In the lab, unstrained Cs2TeBr6 (Fm-3m) shows a volume of 35.85 Å³/atom (diffraction).
Q: What does PET-MAD-S 1.6 (machine-learned potential) give for vacancy-ordered double perovskite Cs2TeBr6 (under uniaxial strain of +1.5% in the [001] direction)?
A: The volume is 37.7 Å3/atom.

Q: What does DFT-PBEsol give for Na2HgMnCl6 in R3 (spins alternating (10-11) planes)?
A: The volume is 23.5 Å3/atom.

Task: estimate the MACE-MPA-0 (machine-learned potential) result for Ni2Te3 in R-3.
Answer: volume 21.6 Å3/atom

Task: estimate the DFT (LDA) result for CaAgBi in P63mc (at 2 GPa).
Answer: volume 24.1 Å3/atom